First-principles data

2H-SiC [P6_3mc], biaxially strained by +2% in the (11-20) plane / HSE06@PBE / computed smallest direct gap: 5.026 eV; vs expt.: unstrained SiC (cubic, F-43m): smallest direct gap = 6.0 eV (300 K)
WMoS3Se [P3m1], -2.4% uniaxial strain along [0001] / HSE06@PBE / computed smallest direct gap: 1.940 eV
Y3GeN3O2 [Fmm2] / mBJ / computed smallest direct gap: 3.335 eV
rhombohedral ordered Mg0.5Zn0.5O [R-3m] / GLLB-SC / computed smallest direct gap: 4.895 eV; vs expt.: Mg0.5Zn0.5O (alloy, P63mc): band gap = 4.5 eV (film)